| formula | space group | system | functional | remark | result | observed |
|---|---|---|---|---|---|---|
| ZrRuCoGa | F-43m | neutral Zr(Ga), 32-atom cell | WC | - | DOS near EF (about ±0.4 eV) 0.407 states/eV per atom | - |
| Heusler TiCo2Al | - | - | HLE17 | doubtful | DOS near EF (about ±0.4 eV) 0.406 states/eV per atom; maximum atom-resolved spin moment 0.948 μB | ordered moment = 0.35 μB (for Co) |
| ordered Hf0.5Zr0.5Sb0.5As0.5 | P-6m2 | neutral Sb(Zr), 32-atom cell | HSE12 | - | DOS near EF (about ±0.4 eV) 0.247 states/eV per atom | - |
| Ta4MoS3Se7 | Cm | Sb(S) (site 1 of 3), 1 in 9 | HSE06+D3(BJ) | doubtful: this method may have relaxed the cell to another structure than the given one | DOS near EF (about ±0.4 eV) 0.362 states/eV per atom | - |
| Hf2CN | R3m | neutral Vac(C), 28-atom cell | vdW-DF3-opt1 | - | DOS near EF (about ±0.4 eV) 0.422 states/eV per atom | - |
| Pt6AuSn | P4/mmm | neutral Vac(Pt) (next to 2 Au, 8 Pt and 2 Sn), 32-atom cell | HSE | - | DOS near EF (about ±0.4 eV) 0.636 states/eV per atom | - |
| ordered TaW0.5Mo0.5S4 | P3m1 | As(S) (site 6 of 8), 1 in 32 | r2SCAN+rVV10 | - | DOS near EF (about ±0.4 eV) 0.402 states/eV per atom | - |
| Sr2CaAu | Cmcm | Y substituting for Ca, 1 in 6 | WC | - | DOS near EF (about ±0.4 eV) 1.043 states/eV per atom | - |
| ordered SnS1.5Te0.5 | P3m1 | neutral Vac(S) (site 4 of 6), 48-atom cell | rev-vdW-DF2 | - | DOS near EF (about ±0.4 eV) 0.236 states/eV per atom | - |
| MnFePd4Al8 | P2/m | - | r²SCAN | - | DOS near EF (about ±0.4 eV) 0.352 states/eV per atom; spin polarization near EF -16.27 %; maximum atom-resolved spin moment 3.431 μB; mixing energy relative to MnPd2Al4 and FePd2Al4 in the R-3m structure -8.783 meV atom⁻¹ | - |
| Ti2TaRu6Al3 | P-3m1 | neutral Vac(Al) (site 2 of 2), 36-atom cell | GGA-PBEsol | - | DOS near EF (about ±0.4 eV) 0.754 states/eV per atom | - |
| Sr3Fe2GaO9 | P-3m1 | Ni substituting for Fe, 1 in 6 | HSE | - | DOS near EF (about ±0.4 eV) 0.081 states/eV per atom; spin polarization near EF 87.58 %; net spin magnetisation per cell 17 μB; maximum atom-resolved spin moment 3.223 μB | - |
| LaSc2Ga2 | I4/mmm | - | BEEF-vdW | - | DOS near EF (about ±0.4 eV) 1.079 states/eV per atom | - |
| ordered HfS0.25Se0.25Te1.5 | Pm | In(Hf) (site 2 of 4), 25% In | rVV10 | - | DOS near EF (about ±0.4 eV) 0.315 states/eV per atom | - |
| CrB-type YSi | Cmcm | - | mBEEF | - | DOS near EF (about ±0.4 eV) 0.493 states/eV per atom | - |
| Pd3Ag2Hg2 | C2/c | - | WC | - | DOS near EF (about ±0.4 eV) 0.325 states/eV per atom | - |
| Mn2Ga2Ge | P-3m1 | neutral Ge(i), 30-atom cell | GGA-PBEsol | - | DOS near EF (about ±0.4 eV) 0.563 states/eV per atom; spin polarization near EF 0.41 %; net spin magnetisation per cell 23.06 μB; maximum atom-resolved spin moment 2.355 μB | - |
| ordered VPtS0.5Se3.5 | Pm | - | rVV10 | - | DOS near EF (about ±0.4 eV) 0.463 states/eV per atom; spin polarization near EF 47.92 %; maximum atom-resolved spin moment 1.009 μB | - |
| ordered ZrPdCuGa0.5Al0.5 | P-4m2 | neutral Vac(Cu), 32-atom cell | r2SCAN+D3(BJ) | - | DOS near EF (about ±0.4 eV) 0.431 states/eV per atom | - |
| Hf3TiBi4 | Pmmn | neutral Hf vacancy (next to 5 Bi, 3 Hf and 1 Ti), 32-atom cell | r2SCAN+D3(BJ) | - | DOS near EF (about ±0.4 eV) 0.709 states/eV per atom | - |
| Ti4Ga2CN | P-3m1 | Pb(Ti) (next to 3 C), 1 in 16 | HSE | - | DOS near EF (about ±0.4 eV) 0.302 states/eV per atom | - |
| ScPd2Cu | P4/mmm | Cd(Pd), 1 in 16 | vdW-DF3-opt2 | - | DOS near EF (about ±0.4 eV) 0.523 states/eV per atom | - |
| Ti2InS | R3m | Se(S), 1 in 7 | r2SCAN+SOC | - | DOS near EF (about ±0.4 eV) 0.735 states/eV per atom | - |
| Co7Al | Fm-3m | Ir substituting for Co (next to 12 Co), 1 in 28 | r²SCAN | - | DOS near EF (about ±0.4 eV) 0.716 states/eV per atom; spin polarization near EF -50.96 %; net spin magnetisation per cell 44.81 μB; maximum atom-resolved spin moment 1.828 μB | - |
| SrCaAuSi3 | Fmmm | - | MS-B86bl | - | DOS near EF (about ±0.4 eV) 0.199 states/eV per atom | - |
| LaNi3Cu2 | P6/mmm | - | GGA-PBEsol | - | DOS near EF (about ±0.4 eV) 0.685 states/eV per atom | - |
| YPt6Ga | P4/mmm | - | HSE | - | DOS near EF (about ±0.4 eV) 0.485 states/eV per atom | - |
| BaMgAg | I4/mmm | neutral Vac(Mg), 30-atom cell | r2SCAN+SOC | - | DOS near EF (about ±0.4 eV) 0.706 states/eV per atom | - |
| Sc5Si3 | P63/mcm | Cd substituting for Sc (15-fold site), 1 in 20 | HSE03 | - | DOS near EF (about ±0.4 eV) 0.494 states/eV per atom | - |
| CoCu3Sn6 | P21/c | - | GGA-PBEsol | - | DOS near EF (about ±0.4 eV) 0.468 states/eV per atom; isotropic shear modulus μ (Hill approximation) 26.07 GPa; polycrystalline Young's modulus (Hill) 70.76 GPa; Poisson's ratio (Voigt–Reuss–Hill average) 0.357; polycrystalline longitudinal sound velocity 3.780 km s⁻¹; speed of sound (shear waves, polycrystal) 1.783 km s⁻¹ | - |
| SrMg9Y2 | C2/m | Cd(Mg) (site 2 of 3), 1 in 27 | optB88-vdW | - | DOS near EF (about ±0.4 eV) 0.763 states/eV per atom | - |
| B2 MnPd | Pm-3m | Cu substituting for Mn, 1 in 16 | MS-B86bl | - | DOS near EF (about ±0.4 eV) 0.483 states/eV per atom; spin polarization near EF -1.93 %; net spin magnetisation per cell 4.787 μB; maximum atom-resolved spin moment 4.132 μB | - |